PBEsol predicts that a free-standing 2D crystal of ordered Hf0.5Zr0.5O2 (+2% uniaxial strain in its plane, at right angles to a shortest lattice vector) has a valence band maximum below the vacuum level of 7.81 eV.

LDA predicts that a sheet of BiSbSe3 (+1% biaxial strain in its plane) (remark: without LO-TO splitting) has a highest phonon wavenumber at q = 0 (without LO–TO splitting) of 201 cm^-1.

PBEsol gives Ni2Cu3 (space group R-3m, no. 166) a density of 9.379 g/cm3, a mean nearest-neighbour distance of 2.467 Å, a cell parameter a of 2.485 Å, a lattice parameter c of 30.60 Å and a mean distance d_avg of the 12 nearest atoms from the Ni site of 2.474 Å.

PBE+U gives SrV2Nb2O9 (space group Aea2, no. 41) a cell parameter a of 5.636 Å, a length of lattice vector b of 25.98 Å and a lattice parameter c of 5.626 Å.

PBEsol predicts that SrBiO2I (space group Cmcm, no. 63) (remark: without LO-TO splitting) has a highest phonon wavenumber at q = 0 (without LO–TO splitting) of 522 cm^-1.

r2SCAN predicts that SrAl2Si2 (space group P-3m1, no. 164) has a volume of 22.6 Å^3/atom.

r2SCAN predicts that MgLaLuO4 (space group I4mm, no. 107) (at 3 GPa) has a volume of 12.3 Å^3/atom.

PBEsol gives AgCu2Al3O6 (space group C2/m) a theoretical band-gap energy of 1.73 eV.

PBE+D3 gives Cu2O (copper(I) oxide) (space group Pn-3m, no. 224) (-3% uniaxial strain along [111]) a strain energy per atom of 0.351 meV per atom and a σ_uniaxial (tensile > 0) of -0.249 GPa.

r2SCAN gives CaZnO2 (space group R-3m, no. 166) (R-3m order with 38% unlike pairs) a formation enthalpy of -2.32 eV/atom.

PBEsol predicts that PdMn (space group P4/mmm) (remark: doubtful: the run may have ended in a false, metastable or unconverged electronic or spin state) has a formation enthalpy of -0.17 eV/atom.

B3LYP predicts that Cs3Sb (space group Fm-3m) (at 2 GPa) has a theoretical band-gap energy of 2.29 eV. In the lab, Cs3Sb (cubic, approximately NaTl type) shows a band gap of 1.6 eV (p-type).

PBE gives RuAu4 (space group R-3m) (+0.75% biaxial strain in the (0001) plane) an average DOS within approximately ±0.2 eV of the Fermi level of 0.668 states/eV per atom, an electron spin polarization in an energy window around EF of 1.10 %, a maximum spin magnetic moment on a single atom of 0.940 μ_B and a mean biaxial stress (tension positive) of 1.546 GPa.

PBE gives beta-rhenium tetrachloride (+2% uniaxial strain along [001], other dimensions held) a theoretical band-gap energy of 0.32 eV.

PBE0@PBE gives a free-standing 2D crystal of Ge2CO2 (+1.5% biaxial strain in its plane) a valence band maximum below the vacuum level of 8.82 eV.

PBEsol predicts that Ga4Sn3Pb (space group I-42m, no. 121) has a cell parameter a of 7.762 Å, a lattice parameter c of 6.162 Å, a density of 7.535 g/cm3 and a mean nearest-neighbour distance of 2.828 Å.

PET-OMAD-S (machine-learned potential) predicts that AgAl (space group Pm, no. 6) (+1.5% biaxial strain in the (001) plane) has a strain energy per atom of 2.872 meV per atom and a mean biaxial stress (tension positive) of 1.804 GPa.

PBEsol predicts that ordered K1.5Na1.5Cu3As2 (space group Cm, no. 8) (-0.75% biaxial strain in the (001) plane) has a mh* (harmonic average over directions) of 0.490 m_0, a strain energy per atom of 0.343 meV per atom and a mean biaxial stress (tension positive) of -0.268 GPa.

CHGNet 0.3.0 (machine-learned potential) predicts that cubic STO (space group Pm-3m, no. 221) (+0.75% shear strain between [110] and [001]) (remark: without LO-TO splitting) has a highest phonon wavenumber at q = 0 (without LO–TO splitting) of 481 cm^-1. Experiment gives unstrained SrTiO3 (cubic perovskite, Pm-3m) a highest zone-centre phonon of 544 cm⁻¹ (single crystal, 300 K, infrared ellipsometry).

rev-vdW-DF2 gives ZnSnS2 (space group P4mm, no. 99) a cell parameter a of 4.811 Å, a lattice parameter c of 3.880 Å, a density of 4.590 g/cm3 and a mean nearest-neighbour distance of 2.504 Å.

rev-vdW-DF2 predicts that Cu3GeO4 (space group Cm, no. 8) has an average DOS within approximately ±0.2 eV of the Fermi level of 0.532 states/eV per atom.

SevenNet-0 (machine-learned potential) gives HfNb2V3N6 (space group P3m1, no. 156) (+2% uniaxial strain along [11-20]) a volume of 10.1 Å^3/atom.

optB86b-vdW predicts that Mo3ReS4Te4 (space group Pm) (+2.4% biaxial strain in the (001) plane) has an average DOS within approximately ±0.4 eV of the Fermi level of 0.398 states/eV per atom.

PBEsol predicts that ScTlSe2 (space group R-3m) (-3.6% uniaxial strain along [0001], other dimensions held) (remark: without LO-TO splitting) has a highest phonon wavenumber at q = 0 (without LO–TO splitting) of 268 cm^-1.

PBE predicts that Sn2BiSb3Te8 (space group Cm, no. 8) (+1.5% biaxial strain in the (100) plane) (remark: doubtful: the gap is so narrow that the bands may be crossed or inverted) has a theoretical lowest direct band-gap energy E_dir of 0.142 eV.

SevenNet-0 (machine-learned potential) predicts that fluorite cadmium(II) fluoride (on the lattice of CaF2) (remark: without LO-TO splitting) has a highest phonon wavenumber at q = 0 (without LO–TO splitting) of 266 cm^-1. In experiments on unstrained CdF2 (Fm-3m), the highest zone-centre phonon is 315 cm⁻¹ (300 K, Raman scattering).

PW91 predicts that Sr2TiSnO6 (space group P4/m) has a mh* (harmonic average over directions) of 1.112 m_0.

WC predicts that GaAlN2 (space group R-3m) has a theoretical band-gap energy of 2.17 eV.

PBEsol predicts that Ba2TiSnO6 (space group P4/mmm, no. 123) (-1% uniaxial strain along [001]) has a theoretical band-gap energy of 2.53 eV.

PBEsol predicts that 2H-cuprous aluminate (-1.5% uniaxial strain along [0001]) (remark: doubtful) has a σ_uniaxial (tensile > 0) of -8.071 GPa.

HSE06@PBE predicts that WMoS2Se2 (space group P-6m2) has a theoretical band-gap energy of 1.26 eV. In the lab, WMoS2Se2 (alloy, P63/mmc) shows an optical gap of 1.74 eV (nanostructure, UV-Vis absorbance).

SevenNet-0 (machine-learned potential) predicts that TlAg2I3 (space group Cmcm) has a volume of 40.0 Å^3/atom.